Crystal & Space group & Case & Method & Calculated minimum direct band gap [eV] & experiment \\
\hline
Y2ScInN4 & R3m & (11-20) biaxial strain, ε = -0.5% & PBE & 1.517 & - \\
NaLaHf2S6 & Amm2 & - & RPBE & 1.466 & - \\
β-SnS & - & - & SCAN & 1.020 & SnS (orthorhombic layered Pmcn, Pnma): smallest direct gap = 1.29 eV (300 K, polarised photoluminescence) \\
In3AlP2As2 & Cm & +1% biaxial strain in the (001) plane & HSE06@PBE & 1.228 & - \\